Computed values

When half-Heusler MnPtSb is calculated with PBE, the density of states within about 0.2 eV of the Fermi energy is 0.258 states/eV per atom, the Fermi-surface average of vF is 7.927 10⁵ m/s, the near-EF spin polarization is 85.67 % and the largest local magnetic moment (spin contribution) is 3.725 μB. Experiment gives it an ordered moment of 4.02 μB (for Mn, the spin part alone, by x-ray magnetic circular dichroism).
When RuN [No. 189] is calculated with revPBE, the density of states within about 0.2 eV of the Fermi energy is 0.939 states/eV per atom.
We ran WC on Ag [Im-3m] and found that its density of states within about 0.2 eV of the Fermi energy is 0.278 states/eV per atom, its Fermi-surface average of vF is 13.93 10⁵ m/s, its elastic stiffness coefficient c11 is 115.5 GPa, its elastic stiffness coefficient c12 is 123.2 GPa and its elastic stiffness coefficient c44 is 74.04 GPa.
When Sn2CGe [P-4m2] (at 6 GPa) is calculated with r²SCAN, the density of states within about 0.2 eV of the Fermi energy is 0.082 states/eV per atom.
We ran PW91 on AgCuNiSn [No. 216] and found that its density of states within about 0.2 eV of the Fermi energy is 0.413 states/eV per atom and its Fermi-surface average of vF is 8.080 10⁵ m/s.
When bcc W is calculated with WC, the density of states within about 0.2 eV of the Fermi energy is 0.456 states/eV per atom, the Fermi-surface average of vF is 8.052 10⁵ m/s, the polycrystalline shear modulus in the Voigt-Reuss-Hill approximation is 154.9 GPa, the VRH Young's modulus is 400.3 GPa, the elastic stiffness coefficient c11 is 542.3 GPa and the elastic stiffness coefficient c12 is 211.3 GPa. In experiments on it, the shear modulus is 160.6 GPa (bcc), the Young's modulus is 411 GPa (fiber), the C11 is 522.7 GPa (bcc, 298 K) and the C12 is 198 GPa (cubic, single crystal, 293 K).
When hcp Ir [No. 194] is calculated with WC, the density of states within about 0.2 eV of the Fermi energy is 1.206 states/eV per atom and the Fermi-surface average of vF is 5.199 10⁵ m/s.
When MnFeAl2Sn2 [No. 115] (-3.6% biaxial strain in the (001) plane) is calculated with PW91, the density of states within about 0.2 eV of the Fermi energy is 0.601 states/eV per atom, the near-EF spin polarization is -43.69 % and the largest local magnetic moment (spin contribution) is 2.071 μB.
We ran PBEsol on CaMnFeP2 [No. 119] (+2% biaxial strain in the (001) plane, other dimensions held) and found that its density of states within about 0.2 eV of the Fermi energy is 0.805 states/eV per atom, its elastic strain energy is 11.40 meV per atom and its mean biaxial stress (tension positive) is 6.335 GPa.
We ran PBE on InSbTe3 [No. 38] (remark: doubtful) and found that its density of states within about 0.2 eV of the Fermi energy is 0.258 states/eV per atom.
We ran PW91 on an atomically thin sheet of VNbS4 and found that its density of states within about 0.2 eV of the Fermi energy is 0.486 states/eV per atom, its near-EF spin polarization is -29.14 % and its largest local magnetic moment (spin contribution) is 0.961 μB.
We ran LDA on HgTl2C2 [No. 164] and found that its density of states within about 0.2 eV of the Fermi energy is 0.540 states/eV per atom.
When β-AlNi (+1.5% biaxial strain in the (111) plane) is calculated with PBEsol, the density of states within about 0.2 eV of the Fermi energy is 0.422 states/eV per atom, the Fermi-surface average of vF is 7.239 10⁵ m/s, the elastic strain energy is 6.117 meV per atom and the mean biaxial stress (tension positive) is 5.537 GPa.
We ran revPBE on Ag3Au3Sn2 [No. 6] and found that its density of states within about 0.2 eV of the Fermi energy is 0.265 states/eV per atom.
When Co [Fm-3m] is calculated with LDA+SOC, the density of states within about 0.2 eV of the Fermi energy is 1.185 states/eV per atom, the Fermi-surface average of vF is 3.544 10⁵ m/s and the largest local magnetic moment (spin contribution) is 1.583 μB. Experimentally, Co (cubic close-packed (fcc), nanocrystalline, Fm-3m) has an ordered moment of 1.8 μB (film, 21.6 nm, for Co, 300 K, SQUID magnetometry).
When Hf2InC MAX phase [No. 194] is calculated with WC, the density of states within about 0.2 eV of the Fermi energy is 0.246 states/eV per atom.